hybrid DFT (HSE06) run on K1 Li1 Se1 (space group P4/nmm), +1.6% [100] uniaxial strain finished: theoretical band gap = 3.60 eV
DFT (r2SCAN) run on In1 N6 Sc5 (space group Cmmm), (100) plane strained biaxially by +2%, remaining dimensions unchanged finished: average in-plane stress (tensile positive) = 8.796 GPa
DFT (r2SCAN) run on cubic perovskite AlLaO3, +3% [110] uniaxial strain finished: effective mass of electrons = 0.55 m₀
PET-OMAD-S (machine-learned potential) run on NiAs-type BeTe finished: energy relative to wurtzite = 405.9 meV/atom
DFT (r2SCAN) run on Ag2 Nb1 Zr1 (space group Amm2), using the ZrNbCu2 cell parameters finished: average nearest-neighbor distance = 2.605 Å, avg. NN distance at the Ag site (11 neighbors) = 2.787 Å
PET-OMat-S (machine-learned potential) run on NiSBr, sheet, +6% uniaxial strain along a shortest lattice vector finished: total energy per atom referenced to zero strain = 21.25 meV/atom, uniaxial stress (tension positive) = 4.107 N/m
PET-OMat-S (machine-learned potential) run on Hf1 Nb1 O8 Ta1 Zr1 (space group Cmm2) finished: volume = 12.6 Å³ per atom
PET-OMat-S (machine-learned potential) run on α-Si3N4, -2% (0001) biaxial strain finished: volume = 10.4 Å³ per atom; vs experiment: unstrained Si3N4 (P31c): volume 10.49 Å³/atom (diffraction)
DFT (LDA) run on S4 Sn1 Zr1 (space group P2/m), -1% [001] uniaxial strain finished: total energy per atom referenced to zero strain = 0.715 meV/atom, σ (uniaxial, tension positive) = -1.071 GPa
DFT (LDA) run on W3ZrSe8 (space group P-6m2) finished: electronic density of states near the Fermi level (within about 0.4 eV) = 0.197 states/eV per atom
DFT-PBE run on CdZnS2 (space group P-4m2) finished: formation energy per atom = -0.73 eV/atom
rVV10 run on zinc blende ZnS (remark: without LO-TO splitting) finished: highest Γ-point phonon frequency = 260 cm-1; vs experiment: highest zone-centre phonon 277 cm⁻¹ (Raman scattering at room temperature)
r2SCAN+D3(BJ) run on Mo1 Se8 Ti1 W2 (space group Pmm2), +1% (010) biaxial strain finished: theoretical band gap = 0.00 eV
DFT-PBE run on Mg3 Pb1 S4 (space group R3m) (remark: doubtful) finished: mh* (harmonic average over directions) = 2.280 m₀
PW91 run on BaB2SnO6 (space group R-3) finished: formation energy per atom = -2.50 eV/atom
DFT (LDA) run on InGaS2, sheet, +3% uniaxial strain in its plane, at right angles to a shortest lattice vector, other dimensions held finished: theoretical lowest direct band-gap energy E_dir = 1.644 eV
DFT (r2SCAN) run on ordered Hf0.25Zr0.75O2 (space group Pmmm) finished: volume = 12.8 Å³ per atom
DFT-PBEsol run on Li3 N1 (space group P6/mmm), +3% (10-10) biaxial strain (remark: doubtful) finished: static εr = 11.2; vs experiment: unstrained Li3 N1 (P6/mmm): static permittivity 6 (along c, infrared reflectivity)
DFT-PBE run on C1 Ru2 Te1 (space group Pmn21), +0.8% (001) biaxial strain finished: volume = 15.7 Å³ per atom
RPBE run on cubic CsO4Cl, +3.6% (111) biaxial strain finished: theoretical lowest direct band-gap energy E_dir = 4.992 eV
hybrid DFT (HSE06) run on Al1 H4 Na1 (space group I41/a) finished: theoretical lowest direct band-gap energy E_dir = 5.886 eV
DFT (r2SCAN) run on Cl1 Cu2 H3 O3 (space group R-3m), +0.8% (10-10) biaxial strain finished: lattice constant c = 13.86 Å, average nearest-neighbor distance = 1.331 Å; vs experiment: unstrained Cl1 Cu2 H3 O3 (R-3m): a = 6.827, c = 14.041 Å (diffraction)
DFT-PBEsol run on BaSrHf2O6 (space group P4/mmm), +2% biaxial strain in the (100) plane finished: effective mass of electrons = 0.48 m₀
PET-OMat-S (machine-learned potential) run on WSnTe4 (space group P3m1) (remark: doubtful: it includes the strain energy of another functional's geometry) finished: formation energy per atom = 0.09 eV/atom